orthorhombic lead hafnium oxide (Pbam, No. 55) by HSE06, of the electrons alone, at long wavelengths → refractive index anisotropy (Δn) 0.037, refr. index 2.268
CaSiTeO6 (P312, No. 149) by HSE06 hybrid DFT → volume 11.8 Å^3/atom
Cu7Be (Fm-3m), (111) surface by r2SCAN meta-GGA → surface energy 1.59 J/m²
Ge13Sb13OTe32 (P1, No. 1), nonmagnetic calculation by r²SCAN+rVV10 → volume 30.7 Å^3/atom
BaMg2F6 (barium magnesium fluoride) (Pnma, No. 62), (301) surface by r2SCAN meta-GGA (remark: perhaps lowered by a distortion) → surface energy 0.62 J/m²
Y10Ge3Bi3 (P-62m, No. 189) by r²SCAN+rVV10 → bulk modulus B_0 70 GPa
LaMg6Zn2 (P4/mmm), (001) surface by r2SCAN meta-GGA (remark: on the first side of (001), next to La and Mg) → r²SCAN co-adsorption energy of adjacent H2 fragments -0.54 eV
SrAuO2 (C2/m) by r2SCAN meta-GGA → bulk modulus B_0 92 GPa
La3Si2O(111) (C2/c, No. 15) by r²SCAN+rVV10 → surface energy 0.92 J/m²
rock-salt tantalum(IV) carbide (Fm-3m, No. 225), dilute P dopant by r2SCAN meta-GGA → solution energy of P on the C site 1.69 eV, C-site substitutional solution enthalpy of P at solute saturation 2.72 eV, volume change per P atom substituting for C 10.1 Å^3
MgZn2BeO4 (magnesium zinc beryllium oxide) (I-42m, No. 121) by derived from HSE06, and from the study of doping limits (r²SCAN, against HSE06's band edges) → Fermi energy range ΔE_F between the two doping limits 3.92 eV
intermetallic RhPb2 (I4/mcm, No. 140) by r2SCAN meta-GGA → bulk modulus B_0 92 GPa
SrMg2Ga2N4 (Cm), (30-1) surface by r2SCAN meta-GGA (remark: may be polar) → surface energy 1.30 J/m²
CrP3O9 (P-6c2) by r²SCAN+U → magnetic moment per atom 0.00 μB/atom
intermetallic Hf2Rh3In2 (R-3m, No. 166) by r2SCAN meta-GGA → E_form -0.81 eV per atom
Tl2F3 (C2/m) by r2SCAN meta-GGA → volume 19.8 Å^3/atom
magnesium chromate(VI) (Cmcm, No. 63) by r2SCAN meta-GGA → ρ 3.22 g/cm³, energy relative to the most stable decomposition products -82 meV/atom, cohesive energy E_c 5.04 eV per atom
2H beta-gallium monoselenide by HSE06 hybrid DFT → calculated minimum vertical gap between the valence and conduction bands 1.89 eV [measured: smallest direct gap = 1.97 eV (powder, diffuse reflectance)]
Li2SnSiS4 (I-42m) by r²SCAN+rVV10 → elongation of the equilibrium morphology 1, particle flatness (Wulff model) 1.04, average surface energy of the equilibrium crystal shape 0.428 J/m², formation energy of a 5-nanometer particle -0.947 eV per atom
Ag8Zn3CoSc4F28 (P-1, No. 2) by r2SCAN meta-GGA → bulk modulus B_0 69 GPa
intermetallic TbTi2Ga4(101) (I4/mmm, No. 139) by RPBE → ΔE_H (RPBE) -0.36 eV
Ba2ZnTeO6 (C2/m, No. 12) by r²SCAN+rVV10 → shear modulus G 54 GPa, modulus of elasticity 142 GPa
tetragonal silicon(IV) sulfide (I-42d, No. 122), P_Si by r²SCAN, against HSE06's band edges → donor energy level below the bottom of the conduction band 1.55 eV, acceptor energy level E_A measured from the top of the valence band 2.65 eV, min(E_T − E_V, E_C − E_T) for the deepest defect level 1.55 eV
titanium disulphide (R-3m, No. 166), Br_i by the study of a defect (r²SCAN+rVV10, against HSE06's band edges) → E_form (mid-gap Fermi level, growth conditions favoring the defect) 2.22 eV, ΔE_f of the interstitial (E_F at mid-gap, μ of the pure element) 1.14 eV